First-principles data

1. VO2(R), (100)-oriented surface, 4.6-Å-thick slab: SevenNet-0 (machine-learned potential) surface energy 0.65 J/m2
2. trigonal ordered Mg0.5Cd0.5Se in P3m1, (11-20)-oriented surface, 8.6-Å-thick slab: DFT (PBE) electron affinity 4.03 eV
3. rhombohedral ordered Cd0.5Hg0.5S in R3m, (11-20)-oriented surface, 6.3-Å-thick slab: PBE0@PBE calculated smallest direct gap 2.813 eV
4. zinc-blende Si0.5Ge0.5, point defect Si_Ge⁰, 54-atom simulation cell: r2SCAN meta-GGA mean outward shift of the defect site's first shell of neighbours -0.032 Å, largest shift of a host atom 0.032 Å
5. InGaN2 in P3m1, (11-20) surface, 5.0 Å film: DFT (PBEsol) electron affinity 4.63 eV
6. cubic ordered MgSe0.75S0.25 in Pm-3m: r2SCAN+D3(BJ)-ATM volume 19.5 Å³/atom
7. Zr2GeSiO8 in Imm2: DFT-LDA formation energy -2.99 eV/atom
8. monoclinic ordered WS1.25Se0.75 in Cm, point defect Sb_W (site 2 of 4), doped with 25% antimony: r2SCAN+rVV10 calculated gap between filled and empty levels 0.000 eV
9. monoclinic RhCo in C2/m: SevenNet-0 (machine-learned potential) lowest optical phonon at the zone centre (negative if imaginary) 76.22 cm⁻¹
10. rhombohedral ordered Ga0.8Al0.2P0.4As0.6 in R3m, (11-20)-oriented surface, 7.9-Å-thick slab: PET-OMat-S+D3(BJ) (machine-learned potential) surface energy 0.89 J/m2
11. CdCl2 in R-3m, sheet, 3 layers: r2SCAN+D3(BJ) electron affinity 3.99 eV
12. cubic CuAl3 in Pm-3m, (111)-oriented surface, 11.4-Å-thick slab: DFT (PBEsol) (remark: doubtful) density of states within about 0.2 eV of the Fermi level 0.389 states/eV per atom
13. SnGe3Si8 in P3m1, neutral Si vacancy (site 6 of 8), 36-atom cell: DFT-LDA calculated gap between filled and empty levels 0.000 eV
14. MoSeTe in R3m, sheet, 2 layers: PBE+D3(BJ) (remark: doubtful) ionization energy 4.12 eV
15. tetragonal Zr2CN in P4/nmm, (100)-oriented surface, 8.2-Å-thick slab: SevenNet-0 (machine-learned potential) surface energy 2.56 J/m2
16. orthorhombic Sr3HfTa2O9 in Cmmm: r2SCAN meta-GGA formation energy -3.33 eV/atom
17. trigonal Si3CGe2 in P3m1: DFT (PBE) density of states within about 0.2 eV of the Fermi level 0.131 states/eV per atom
18. ilmenite-type LiNbO3 in R-3, (0001)-oriented surface, 9.5-Å-thick slab: r2SCAN+rVV10 electron affinity 2.53 eV; vs experimental value: LiNbO3 (R3c): electron affinity 1.5 eV
19. orthorhombic TiIrO4 in Cmmm, (100)-oriented surface, 12.8-Å-thick slab: rev-vdW-DF2+U density of states within about 0.2 eV of the Fermi level 0.482 states/eV per atom
20. Heusler Co2MnGa, (110)-oriented surface, 4.0-Å-thick slab: DFT (PBE) density of states within about 0.2 eV of the Fermi level 1.337 states/eV per atom, spin polarisation near the Fermi level -57.32 %, largest spin moment on one atom 3.552 μB
21. CuPt-ordered Ga0.5Al0.5As, point defect Te_As (next to 3 Al and 1 Ga), site fraction 1/14: DFT-LDA lattice constant a 4.010 Å, lattice constant c 19.68 Å, mean distance from the doped site to its 4 nearest neighbours 2.679 Å, change in volume per atom 2.369 %
22. monoclinic TaW in P2/m, (100)-oriented surface, 9.4-Å-thick slab: DFT (PBE) surface energy 3.15 J/m2
23. TiO2(B) in C2/m, (001)-oriented surface, 12.5-Å-thick slab: DFT (PBEsol) calculated smallest direct gap 2.846 eV; vs experimental value: bulk TiO2 (anatase, I41/amd): smallest direct gap 3.98 eV (experiment quoted from earlier work)
24. MnTiO3-II, point defect Vac_Ti⁰, supercell size: 40 atoms, reference: pure elements: r2SCAN meta-GGA (remark: doubtful: it includes the strain energy of another functional's geometry) formation energy 7.90 eV